When Ba₅Sr₂ (R-3m, rhombohedral) is calculated with DFT (PBEsol), the formation energy is 0.0 eV/atom. When MgLaSi₂ (I4₁/amd, tetragonal) is calculated with r2SCAN+SOC (remark: doubtful: it includes the strain energy of another functional's geometry), the formation energy is -0.6 eV/atom. When ZnHgSSe (Cc) is calculated with MACE-MPA-0 (machine-learned potential), the formation energy is -0.5 eV/atom. When NaLi₂LaP₂ (P-3m1, trigonal) is calculated with MS1 (remark: doubtful: it includes the strain energy of another functional's geometry), the formation energy is -1.0 eV/atom. We ran r2SCAN+D4 on ordered Mg₀.₄Cd₀.₆O (Imm2, orthorhombic) (remark: doubtful: it includes the strain energy of another functional's geometry) and found that its formation energy is -1.9 eV/atom. When LiRuO₃ (Pnma, orthorhombic) is calculated with DFT-LDA (remark: doubtful: it includes the strain energy of another functional's geometry), the formation energy is -1.7 eV/atom. When Bi2Sb4Se3Te6 (Cm) is calculated with r2SCAN+D3(BJ)-ATM (remark: doubtful: it includes the strain energy of another functional's geometry), the formation energy is -0.2 eV/atom. When ScPdSn (P-62m, hexagonal) is calculated with r2SCAN meta-GGA, the formation energy is -0.9 eV/atom. When HfWN2 (P-6) is calculated with LAK (remark: doubtful: it includes the strain energy of another functional's geometry), the formation energy is -1.1 eV/atom. We ran r2SCAN meta-GGA on YLuAu₆ (Pmm2, orthorhombic) and found that its formation energy is -0.8 eV/atom. When Zr₃S₂Te₃Se (P1, triclinic) is calculated with SOGGA11 (remark: doubtful: it includes the strain energy of another functional's geometry), the formation energy is -1.3 eV/atom. We ran DFT-LDA on TiPd₃ (I4/mmm, tetragonal) (remark: doubtful: it includes the strain energy of another functional's geometry) and found that its formation energy is -0.6 eV/atom. In the lab, TiPd3 (P63/mmc) shows a formation enthalpy of -260 kJ/mol. We ran LDA+SOC on Mg₄Pt₂Ag (R-3m, rhombohedral) and found that its formation energy is -0.6 eV/atom. When CaNi₂Cu₄ (I4/mmm, tetragonal) is calculated with PET-OMat-S (machine-learned potential), the formation energy is -0.1 eV/atom. When Ti₃InN (C2/m, monoclinic) is calculated with r2SCAN+SOC, the formation energy is -1.0 eV/atom. When TiTaWRu (P4mm) is calculated with DFT-LDA (remark: doubtful: it includes the strain energy of another functional's geometry), the formation energy is -0.3 eV/atom. We ran r2SCAN meta-GGA on Fe₅CoPt₄ (Pmmm, orthorhombic) and found that its formation energy is -0.3 eV/atom. When TiMo₂ (I4/mmm, tetragonal) is calculated with MACE-MPA-0 (machine-learned potential), the formation energy is -0.2 eV/atom. We ran r2SCAN+D3(BJ)-ATM on Ba4N2HBr (R-3m) and found that its formation energy is -1.1 eV/atom. When ordered MnAlSi₀.₇₅Ge₀.₂₅ (I4mm, tetragonal) is calculated with r2SCAN meta-GGA (remark: doubtful: it includes the strain energy of another functional's geometry), the formation energy is -0.2 eV/atom. When Ir₃RhP₈ (P1, triclinic) is calculated with r2SCAN meta-GGA, the formation energy is -0.8 eV/atom. When PdAuSn (I4mm, tetragonal) is calculated with r2SCAN meta-GGA, the formation energy is -0.3 eV/atom. We ran vdW-DF-cx on Cd₂TiO₄ (P4₃22, tetragonal) (remark: doubtful: it includes the strain energy of another functional's geometry) and found that its formation energy is -2.2 eV/atom. When ordered Cd₀.₂Hg₀.₈Se₀.₆S₀.₄ (P1, triclinic) is calculated with DFT (PBEsol), the formation energy is -0.3 eV/atom. We ran r2SCAN meta-GGA on an ultrathin sheet of WVS₄ (Pmma, orthorhombic) (1 layer) (remark: doubtful: it includes the strain energy of another functional's geometry) and found that its formation energy is -0.9 eV/atom. When Cu₄CrFeSi₂Se₈ (Amm2, orthorhombic) is calculated with MACE-MPA-0 (machine-learned potential), the formation energy is -0.3 eV/atom. When Na₂Pb₂S₃ (C2/m, monoclinic) is calculated with PET-MAD-S 1.6 (machine-learned potential), the formation energy is -0.9 eV/atom. When TaTi₃Ru₄ (Im-3m, cubic) is calculated with HSE06 hybrid DFT (remark: doubtful: it includes the strain energy of another functional's geometry), the formation energy is -0.9 eV/atom. When Cu₃NiTeSe₃ (R3m, rhombohedral) is calculated with MACE-MPA-0 (machine-learned potential), the formation energy is -0.1 eV/atom. We ran SCAN on Mg2LaCd3 (Amm2) (remark: doubtful: it includes the strain energy of another functional's geometry) and found that its formation energy is -0.2 eV/atom. When Pt2AgIrCu4Al12 (Cm) is calculated with rev-vdW-DF2 (remark: doubtful: it includes the strain energy of another functional's geometry), the formation energy is -0.4 eV/atom. We ran BLYP on ScNbC2 (P63/mmc) (remark: doubtful: it includes the strain energy of another functional's geometry) and found that its formation energy is -0.7 eV/atom.